B1 Ca1 Pd3 (No. 99) ([001], [110] shear strain component = +4.5%) was studied in r2SCAN, where its electronic density of states near the Fermi level (within about 0.2 eV) equals 0.345 states/eV per atom, its elastic strain energy equals 1.305 meV/atom and its shear stress component equals 0.583 GPa.
Ag1 N1 Pt1 Sr2 (No. 123) was studied in r2SCAN+SOC, where its electronic density of states near the Fermi level (within about 0.2 eV) equals 0.358 states/eV per atom.
Within PBEsol, Mg2ScZrAu2In2 (P-4m2) is found to have an electronic density of states near the Fermi level (within about 0.2 eV) of 0.353 states/eV per atom, a VRH shear modulus G of 30.76 GPa, a polycrystalline Young's modulus (Hill) of 83.01 GPa, a single-crystal elastic constant C11 of 149.4 GPa, a single-crystal elastic constant C12 of 48.43 GPa and a single-crystal elastic constant C13 of 77.44 GPa.
Within r2SCAN+SOC, Ba2 Li1 O6 Ru1 (No. 225) is found to have an electronic density of states near the Fermi level (within about 0.2 eV) of 0.560 states/eV per atom.
Ir2 Mg1 Sn2 (No. 164) was studied in LDA (VWN), where its electronic density of states near the Fermi level (within about 0.2 eV) equals 0.410 states/eV per atom.
Within TM, Cu4 Ga1 Y1 (No. 65) is found to have an electronic density of states near the Fermi level (within about 0.2 eV) of 0.483 states/eV per atom.
Cu1 Hf2 Ir1 (No. 225) was studied in r2SCAN, where its electronic density of states near the Fermi level (within about 0.2 eV) equals 0.609 states/eV per atom.
Within WC, Hf1 Pt2 Ti1 W2 (No. 44) is found to have an electronic density of states near the Fermi level (within about 0.2 eV) of 1.057 states/eV per atom.
Ni5 Ta1 (No. 216) was studied in WC, where its electronic density of states near the Fermi level (within about 0.2 eV) equals 0.737 states/eV per atom.
Al1 Ga2 Y4 (No. 166) was studied in BEEF-vdW, where its electronic density of states near the Fermi level (within about 0.2 eV) equals 0.907 states/eV per atom.
F6 Pd1 Zr1 (No. 148) was studied in LDA, where its electronic density of states near the Fermi level (within about 0.2 eV) equals 0.881 states/eV per atom.
Al1 Ca1 In1 (No. 139) was studied in HSE06, where its electronic density of states near the Fermi level (within about 0.2 eV) equals 0.457 states/eV per atom.
Within HSE06, Mo4 Sc1 Zr1 (No. 216) is found to have an electronic density of states near the Fermi level (within about 0.2 eV) of 0.599 states/eV per atom, a VRH shear modulus G of 65.67 GPa, a polycrystalline Young's modulus (Hill) of 176.7 GPa, a single-crystal elastic constant C11 of 261.7 GPa, a single-crystal elastic constant C12 of 155.2 GPa and a single-crystal elastic constant C44 of 75.58 GPa.
Within WC, hexagonal WC (P-6m2) (+1.6% uniaxial strain along [0001]) is found to have an electronic density of states near the Fermi level (within about 0.2 eV) of 0.139 states/eV per atom.
Within PBEsol, Cd2 Hg1 Sn2 Te5 (No. 44) (remark: doubtful) is found to have an electronic density of states near the Fermi level (within about 0.2 eV) of 0.276 states/eV per atom.
In1 Pd2 Zr1 (No. 194) was studied in GAM, where its electronic density of states near the Fermi level (within about 0.2 eV) equals 0.748 states/eV per atom.
Within HSE06, CuAl5 (Pmmm) (on the lattice of AgAl5) is found to have an electronic density of states near the Fermi level (within about 0.2 eV) of 0.296 states/eV per atom.
Ge1 Ir1 Mo1 (No. 216) was studied in PBEsol+SOC, where its electronic density of states near the Fermi level (within about 0.2 eV) equals 0.789 states/eV per atom and its avg. Fermi velocity v_F equals 3.453 10⁵ m/s.
Measurements on ScFeO3 (R3c) find an ordered moment of 3.71 μB (for Fe, 5 K, neutron powder diffraction). Within WC, ScFeO3 (R-3c) is found to have an electronic density of states near the Fermi level (within about 0.2 eV) of 0.813 states/eV per atom, a spin polarisation of the electronic states near the Fermi level of -55.90 % and a maximum atom-resolved spin moment of 2.960 μB.
Within LDA, D022 ZrAl3 (No. 139) is found to have an electronic density of states near the Fermi level (within about 0.2 eV) of 0.351 states/eV per atom and an avg. Fermi velocity v_F of 5.830 10⁵ m/s.
Within r2SCAN+SOC, Cu2 Ga1 Rh1 (No. 123) is found to have an electronic density of states near the Fermi level (within about 0.2 eV) of 0.213 states/eV per atom and an avg. Fermi velocity v_F of 6.970 10⁵ m/s.
Within optB88-vdW, Ge1 Hg1 Sb2 (No. 166) (lattice fixed to that of InGeSb2) is found to have an electronic density of states near the Fermi level (within about 0.2 eV) of 0.582 states/eV per atom and an avg. Fermi velocity v_F of 9.036 10⁵ m/s.
Within r2SCAN, C2 Si1 Ta1 (No. 186) is found to have an electronic density of states near the Fermi level (within about 0.2 eV) of 0.316 states/eV per atom, a VRH shear modulus G of 113.4 GPa, a polycrystalline Young's modulus (Hill) of 288.2 GPa, a single-crystal elastic constant C11 of 413.0 GPa, a single-crystal elastic constant C12 of 115.7 GPa and a single-crystal elastic constant C13 of 118.9 GPa.
Within WC, Al1 Co1 Ni1 Ti1 (No. 216) is found to have an electronic density of states near the Fermi level (within about 0.2 eV) of 0.910 states/eV per atom and an avg. Fermi velocity v_F of 2.684 10⁵ m/s.